Simulation summary

Q: What does DFT-PBEsol give for tetragonal zircon bismuth vanadium tetraoxide (space group I4_1/amd, tetragonal) (remark: without LO-TO splitting)?
A: The top optical phonon is 862 cm-1.
Experiment gives it a highest zone-centre phonon of 858 cm⁻¹ (Raman).